Simulation summary

1. Bi2SSeI2 [Pm]: HSE06+D3 calculated direct band gap 2.331 eV, hole effective mass mh* harmonically averaged over directions 1.366 m_e
2. BaBi2O6 [P-31m], (10-11) surface, 14.8 Å film: mBEEF (remark: doubtful: it includes the strain energy of another functional's geometry) surface energy γ 0.65 J m⁻²
3. PuRu [Pm-3m, cubic], (110) slab, 4.7 Å thin film: DFT-LDA (remark: doubtful) surface energy γ 1.42 J m⁻²
4. Cd5SSeTe3 [R3m]: PET-OMat-S (machine-learned potential) average volume per atom 32.9 Å³/atom
5. ordered ScAs0.25Sb0.75 [Cmmm, orthorhombic], Ge substituting for As, 1 in every 4 substituted: GGA-PBEsol substitution energy 1.41 eV
6. Y4N2STe2 [C2/m, monoclinic]: GGA-PBEsol electron band mass 0.55 m_e
7. PtAl8 [I4/mmm, tetragonal], neutral Al vacancy (next to 11 Al and 1 Pt), supercell of 27 atoms, under aluminum-rich conditions: GGA-PBEsol (remark: doubtful) energy of formation 0.83 eV
8. PtPdTeSe3 [Pc], (010) surface, 6.0 Å film: HSE (remark: doubtful: it includes the strain energy of another functional's geometry) surface energy γ 0.65 J m⁻²
9. L21 TiCu2Al, Nb substituting for Ti, 1 in every 8 substituted: r2SCAN+SOC electronic density of states near the Fermi level (within about 0.4 eV) 0.442 states/eV per atom
10. Zr10Si7 [P-31m, trigonal], W substituting for Zr (site 1 of 3), 1 in every 30 substituted: HSE electronic density of states near the Fermi level (within about 0.4 eV) 0.398 states/eV per atom
11. Ag2Cu3 [P4/mmm]: HISS electronic density of states near the Fermi level (within about 0.2 eV) 0.224 states/eV per atom
12. CaC2-III [C2/m], B substituting for C (5-fold site), 1 in 16: r2SCAN+D4 total spin moment ms of the cell 1 μ_B, highest spin magnetic moment among all atomic sites 0.182 μ_B
13. YAuSi [P31m, trigonal], neutral Si vacancy (next to 6 Au and 3 Y), 27-atom supercell: HSE12s electronic density of states near the Fermi level (within about 0.4 eV) 0.240 states/eV per atom
14. Zr2TiSi2 [P4/mbm, tetragonal], (100) slab, 6.8 Å thin film: PET-OMAD-S (machine-learned potential) surface energy γ 2.36 J m⁻²
15. Ga2NP [Pmc21, orthorhombic], (110) slab, 9.1 Å thin film: PET-OMAD-S (machine-learned potential) surface energy γ 0.76 J m⁻²
16. FeAl5Cd [Ama2, orthorhombic]: MACE-MPA-0 (machine-learned potential) B0 86 GPa
17. ordered GaTe0.5Se0.5 [P-1, triclinic], neutral Se on the Ga site (site 4 of 4), 32-atom supercell, referenced to the pure elements: HSE06+D3(BJ) (remark: doubtful: it includes the strain energy of another functional's geometry) energy of formation 1.95 eV
18. In2MnNiO6 [P21/c]: HSE highest spin magnetic moment among all atomic sites 2.830 μ_B; vs experimental value: ordered moment = 3 μB (for Mn, 1.5 K, neutron powder diffraction)
19. CuInS2 [R3m], (11-20) surface, 3.9 Å film: DFT-LDA (remark: doubtful: it includes the strain energy of another functional's geometry) surface energy γ 0.45 J m⁻²
20. ScHfN [P3m1], (11-20) surface, 8.0 Å film: GGA-PBEsol work function Φ 3.20 eV
21. Ba3NiO4 [R-3c, rhombohedral]: GGA-PBEsol total spin moment ms of the cell 8 μ_B, highest spin magnetic moment among all atomic sites 1.231 μ_B
22. Na4H4ClF7 [Cm, monoclinic]: GGA-PBEsol (remark: doubtful) hole effective mass mh* harmonically averaged over directions 5.460 m_e
23. BiInSb2Se6 [Cm, monoclinic], ultrathin sheet, 1L: DFT-LDA (remark: doubtful) electron affinity (EA) 5.01 eV
24. SiCN2 [Pmn21, orthorhombic]: vdW-DF3-opt1 hole effective mass mh* harmonically averaged over directions 0.570 m_e
25. Hf2CuAs4 [P-4m2, tetragonal], neutral Cu vacancy, 28-atom supercell, referenced to the pure elements: r²SCAN energy of formation 0.45 eV
26. Ti3Mo13 [Amm2, orthorhombic], neutral Mo vacancy (site 4 of 7), 32-atom supercell: HSE12s electronic density of states near the Fermi level (within about 0.4 eV) 0.638 states/eV per atom
27. roterbärite (CuPdBiSe3), (001) slab, 13.3 Å thin film: r²SCAN surface energy γ 0.25 J m⁻²
28. Ir2AuTe4 [Fd-3m], neutral Ir vacancy, 56-atom cell: GGA-PBEsol electronic density of states near the Fermi level (within about 0.4 eV) 0.422 states/eV per atom
29. Hf3S3Se2Te [P3m1], Bi substituting for Te, 1 in 4: rMS-RPBEl (remark: doubtful: it includes the strain energy of another functional's geometry) substitution energy 1.34 eV
30. MgZrCo [Cmcm], (001) surface, 11.9 Å film: rVV10 electronic density of states near the Fermi level (within about 0.2 eV) 0.890 states/eV per atom
31. La2Y2Sb3Bi [I4/mmm]: MACE-MPA-0 (machine-learned potential) formation energy -1.14 eV per atom
32. Sc6RuGa2 [P-62m]: GGA-PBEsol formation energy -0.47 eV per atom